Calculated properties

C2Si (P3m1, #156), (11-20) slab, t_film = 4.4 Å by DFT-LDA => work function 5.2 eV
SnGeSb2Te5 (Cm), (010) surface, 9.3 Å film by DFT-LDA => work function 4.9 eV
RuRhAl2 (P4/mmm, #123), (110) slab, t_film = 4.2 Å by DFT (r2SCAN) => work function 4.8 eV
TiMoS4 (Cm, #8), 2D sheet, 1 ML by PBE+D3(BJ) => work function 6.1 eV
Ta3Ga2 (P4/mbm), (100) surface, 3.4 Å film by DFT (PBEsol) => work function 4.5 eV
C (R-3m, #166), 2D sheet, 2 ML by rVV10 => work function 4.3 eV [expt.: C (graphene, P63/mmc): work function 4.6 eV (monolayer)]
MoGeSi (I4mm, #107), (100) slab, t_film = 6.6 Å by DFT (PBEsol) => work function 4.7 eV
CuSnO2 (P4mm, #99), 2D sheet, 1 ML by DFT (PBE) (remark: doubtful) => work function 4.8 eV
FeCo3 (Pm-3m, #221), (111) slab, t_film = 8.0 Å by DFT (PBEsol) => work function 5.2 eV
NiCuSe2S2 (P2/m, #10), (110) slab, t_film = 5.8 Å by DFT (PBEsol) => work function 5.1 eV
HfNb2 (P-3m1, #164), (11-20) slab, t_film = 4.7 Å by DFT (PBEsol) => work function 4.3 eV
α-Ta2C (P-3m1), (10-10) surface, 5.4 Å film by DFT-LDA => work function 3.5 eV